First-principles data

revPBE run on FePd₃ (P4/mmm), lattice parameters set to FeCo₃ values finished: N(E) within ~0.2 eV of E_F = 0.902 states/eV per atom, average Fermi velocity = 4.316 10⁵ m/s, spin polarization near E_F = 18.54 %, largest local spin magnetic moment μ_spin = 2.345 μB; vs observed: unstrained FePd3 (Cu3Au type, Pm-3m): ordered moment 2.72 μB (for Fe, ordered state)
DFT (LDA) run on NiCu (Cmmm) (remark: doubtful) finished: N(E) within ~0.2 eV of E_F = 0.917 states/eV per atom
DFT (r2SCAN) run on InAuPdSb (F-43m) finished: formation energy = 0.10 eV/atom
r2SCAN+rVV10 run on Hf₂CN (C2/m), R-3m ordered phase finished: N(E) within ~0.4 eV of E_F = 0.216 states/eV per atom
DFT-PBEsol run on ordered Sc₀.₆Al₀.₄N (R-3m), uniaxial [0001] strain of -0.5% finished: energy difference ΔE with respect to the unstrained lattice = 0.404 meV atom⁻¹, uniaxial stress σ (positive in tension) = -2.376 GPa
PBE0 run on RbZn4As3 (P4/mmm), +0.75% biaxial strain in the (001) plane finished: theoretical electronic band gap = 1.13 eV; vs observed: unstrained RbZn4As3 (P4/mmm): band gap 0.58 eV (polycrystal, Arrhenius fit of intrinsic resistivity above 595 K)
DFT-PBE run on WMoO6 (P4mm) (remark: doubtful: the gap is so narrow that the bands may be inverted) finished: hole eff. mass (directional harmonic avg.) = 1.657 m_0
PET-OMAD-S (machine-learned potential) run on CsCd₄As₃ (R-3m) finished: formation energy = -0.22 eV/atom
MACE-MPA-0+D3(BJ) (machine-learned potential) run on In₄TeSe₂S (P3m1) finished: atomic volume = 30.8 Å^3/atom
DFT-PBE run on LaScPb (I4/mmm) finished: N(E) within ~0.2 eV of E_F = 1.504 states/eV per atom
DFT-PBEsol run on high quartz (SiO₂), -3% (10-10) biaxial strain finished: atomic volume = 13.4 Å^3/atom; vs observed: unstrained SiO2 (P6222): volume 13.23 Å³/atom (diffraction)
DFT-PBEsol run on Ba₂TiSnO₆ (Amm2) finished: a-axis length = 8.043 Å, unit-cell edge length b = 5.769 Å, length of lattice vector c = 5.792 Å, density = 6.638 g/cm3, average nearest-neighbour interatomic distance = 2.121 Å, minimum distance from Sn to its nearest neighbors = 2.041 Å
DFT-PBEsol run on RuPdTi₂Ge₄ (Pm) finished: formation energy = -0.41 eV/atom
SevenNet-0 (machine-learned potential) run on Mg2ZrGeO6 (R3) finished: formation energy = -2.59 eV/atom
GLLB-SC run on B3 AlP, +1.6% biaxial (110) strain at constant perpendicular cell length (remark: doubtful) finished: effective mass of electrons = 0.34 m_0
AM05 run on KTiSe2 (R3m), -4.5% biaxial strain in the (0001) plane, other dimensions held finished: N(E) within ~0.2 eV of E_F = 0.591 states/eV per atom, average Fermi velocity = 3.228 10⁵ m/s, largest local spin magnetic moment μ_spin = 0.000 μB